Simulation summary

We ran DFT-PBEsol on YNiCu (P-6m2) and found that its cell parameter a is 4.056 Å, its cell length c is 3.606 Å, its theoretical density is 6.824 g/cm3 and its average nearest-neighbor distance ⟨d_NN⟩ is 2.546 Å.
When cubic perovskite O3RbTa is calculated with hybrid DFT (HSE06), the cell volume per atom is 13 Å^3/atom. Experimentally, O3RbTa (C2/m) has a volume of 16.53 Å³/atom (diffraction).
We ran GW (G0W0 from HSE06) on Al2As2BiGa (Cm) and found that its calculated minimum direct band gap is 1.190 eV.
When chalcopyrite AlCuSe2 (+2% isotropic strain within the (100) plane) is calculated with DFT (r2SCAN), the strain energy per atom is 4.614 meV per atom and the avg. in-plane stress (+ = tension) is 1.690 GPa.
When BaMgO2 (P4/nmm) is calculated with DFT-PBEsol, the electron effective mass is 0.51 m0.
We ran DFT-PBEsol on Cr3Ru (Immm) and found that its lowest ω_opt(Γ) (< 0 if imaginary) is 145.4 cm-1.
We ran hybrid DFT (HSE06) on N6RuTa3V2 (P-6) and found that its ΔH_f is -0.7 eV per atom.
We ran DFT (LDA) on Ga2Se3 (R-3c) and found that its cell volume per atom is 21 Å^3/atom. Experimentally, Ga2Se3 (Cc) has a volume of 24.56 Å³/atom (diffraction).